Computed values

Crystal	Symmetry	Method	Volume [Å³ per atom]	lab value
In4Se3S2	#12	r²SCAN+rVV10	25.8	-
CsWN2	#227	r²SCAN	20.7	-
Sr2PdCu	P63/mmc	r²SCAN+rVV10	31.7	-
Ti4Ta2Ge5	#72	r²SCAN	16.2	-
Sr8Y3Cu8ScNb4O32	#1	r²SCAN+U	12.3	-
Ag2MgSiSe4	#121	HSE	25.3	-
Bi2Ga4O9	P21212	r²SCAN	13.0	Bi2Ga4O9 (Pbam): volume = 12.27 Å³/atom (293 K, diffraction)
HfCoGa	P-62m	r²SCAN	15.1	-